Simulation summary

With MACE-MPA-0 (machine-learned potential), we obtain for cubic ScSn₃Si₄ (Pm-3m) a lowest optical phonon frequency at Γ (imaginary shown as negative) of -71.31 cm^-1. Calculations on monoclinic Sc₂Ti₂O₇ (C2/m) (+1.5% biaxial strain in the (010) plane) with PBEsol (remark: doubtful) yield a directionally averaged hole effective mass (harmonic mean) of 1.514 mₑ. With PBEsol, we obtain for spinel cadmium aluminum oxide a formation energy of -2.5 eV atom⁻¹. Measurements on it find a formation enthalpy of -1917 kJ/mol, or -2.838 eV/atom (298 K, Kubaschewski's thermochemical tables). With AM05, we obtain for tetragonal Ti₂HgN₂ (P4mm) (at 15 GPa) a N(E) within ~0.2 eV of E_F of 0.383 states/eV per atom.